Simulation summary

BST50 (BaSrTi2O6) (R3m), -1% (0001) biaxial strain by r²SCANh -> calculated energy band gap 3.3 eV [measured: BaSrTi2O6 (alloy, Pm-3m): band gap = 3.46 eV (film, optical absorption edge)]
ordered In1.5Ga0.5O3 (R3), +1.5% (0001) biaxial strain by PBEsol -> a 5.460 Å, cell length c 13.99 Å, ρ 7.037 g/cm3, mean nearest-neighbor separation 2.061 Å, minimum first-shell distance around O 1.987 Å, longest O–X distance (X = first-shell neighbor) 2.284 Å
18H-silicon carbide by PBE0@PBE -> calculated energy band gap 3.6 eV [measured: SiC (6H, P63mc): band gap = 3.03 eV (0 K, indirect)]
Tl2Ga2SbBi3 (Pm) by optB88-vdW (remark: doubtful: it relaxed to a cell whose proportions differ from the given one's by over 8%) -> volume per atom 32 Å³/atom
aluminum monoselenide (AlSe), isolated sheet, +1.5% uniaxial strain along the shortest lattice vector by r²SCAN -> effective mass of electrons 0.34 m_e
VNbTi2O8 (Pmmm) by PBEsol -> ΔHf -2.8 eV atom⁻¹
Al3CuNi4 (P4/mmm) by PET-OMat-S (machine-learned potential) -> lowest ω_opt(Γ) (< 0 if imaginary) 136.3 cm^-1
SbNiS3 (C2/m), at p = 4.5 GPa by rVV10 -> DOS within ~0.2 eV of EF 0.447 states/eV per atom
CaBPF10 (P-62m) by PBEsol -> volume per atom 12 Å³/atom
Ge4S2SeTe (Pm), -1% (001) biaxial strain by rev-vdW-DF2 -> a 4.406 Å, unit-cell parameter b 3.827 Å, cell length c 11.00 Å, ρ 5.025 g/cm3, mean nearest-neighbor separation 2.502 Å, minimum first-shell distance around Ge 2.412 Å
Ti2CO2 (I-4m2) by PBE -> lowest ω_opt(Γ) (< 0 if imaginary) 157.3 cm^-1
TlGaS2, sheet, on the lattice of TlGaSe2 by PBEsol (remark: doubtful) -> VBM depth below vacuum 5.8 eV
hexagonal-diamond germanium (P6_3/mmc) by PBEsol -> second-order elastic constant C44 37.74 GPa
lanthanum aluminate (LaAlO3) (Imma) by PBEsol -> volume per atom 11 Å³/atom [measured: LaAlO3 (Pm-3m): volume = 11.08 Å³/atom (diffraction)]
4H-zinc sulfide, +1.5% (0001) biaxial strain by Stillinger-Weber (force field) -> volume per atom 20 Å³/atom [measured: unstrained ZnS (4-layer polytype, P63mc): volume = 19.81 Å³/atom (diffraction)]
Be3HgS2Te2 (P3m1) by PBEsol -> effective mass of electrons 0.23 m_e
TiAlBaLaO6 (F-43m) by SCAN -> ΔHf -3.6 eV atom⁻¹
InGa2Sb3 (P63mc) by PBE -> isotropic shear modulus μ (Hill approximation) 23.03 GPa, isotropic Young's modulus in the Voigt–Reuss–Hill (VRH) scheme 58.20 GPa, second-order elastic constant C11 72.84 GPa, second-order elastic constant C12 27.72 GPa, second-order elastic constant C13 19.80 GPa, second-order elastic constant C33 89.31 GPa
Ni2PrSi3 (P6/mmm) by PBE -> DOS within ~0.2 eV of EF 1.768 states/eV per atom, highest spin magnetic moment among all atomic sites 0.000 μB
TaSTe (P-6m2) by LDA -> volume per atom 21 Å³/atom
PdFe (P4/mmm), on the lattice of NiFe by PBEsol -> DOS within ~0.2 eV of EF 0.645 states/eV per atom, average vF 4.596 10⁵ m/s, spin polarization near the Fermi level -8.76 %, isotropic shear modulus μ (Hill approximation) 176.8 GPa, isotropic Young's modulus in the Voigt–Reuss–Hill (VRH) scheme 472.0 GPa, second-order elastic constant C11 849.0 GPa
omega-molybdenum by PBEsol -> ρ 10.18 g/cm3, mean nearest-neighbor separation 2.533 Å, a 4.627 Å, cell length c 2.533 Å, average first-shell bond length around the Mo site 2.838 Å [measured: Mo (Im-3m): density = 10.22 g/cm³ (at STP)]
V3MoO8 (C2/m) by LDA (remark: doubtful) -> ΔHf -2.8 eV atom⁻¹
InCuClBr (Amm2) by rev-vdW-DF2 -> calculated energy band gap 0.3 eV
2H-tungsten diselenide (P6_3/mmc) by HSE06@PBE -> calculated Eg^dir 2.015 eV [measured: smallest direct gap = 1.73 eV (2H)]
GaN (P63/mmc) by LDA (remark: doubtful: it includes the strain energy of another functional's geometry) -> ΔE relative to the WZ phase 584.9 meV per atom
MoTiS3Se (P3m1) by LDA (remark: doubtful) -> DOS within ~0.2 eV of EF 0.278 states/eV per atom
sodium lanthanum titanate (NaLaTi2O6) (P4/mmm), fixed NaLaHf2O6 cell by PBEsol -> calculated energy band gap 1.6 eV
NaSbTe2 (R-3m), uniaxial strain ∥ [0001]: +1.2% by PBEsol -> effective mass of electrons 0.13 m_e
NiPdSi2 (Pmc2_1) by PBEsol -> a 3.376 Å, unit-cell parameter b 5.839 Å, cell length c 5.346 Å, ρ 6.974 g/cm3, mean nearest-neighbor separation 2.326 Å, minimum first-shell distance around Si 2.303 Å
hexagonal magnesium diboride by PBE -> θD from the mean sound velocity 1025 K [measured: Debye temperature = 900 K (calorimetric, specific heat)]
periclase (magnesium oxide) by LDA -> a 4.162 Å, ρ 3.714 g/cm3, mean nearest-neighbor separation 2.081 Å, minimum first-shell distance around Mg 2.081 Å, longest Mg–X distance (X = first-shell neighbor) 2.081 Å [measured: a = 4.216 Å, density = 3.6 g/cm³ (periclase, cubic)]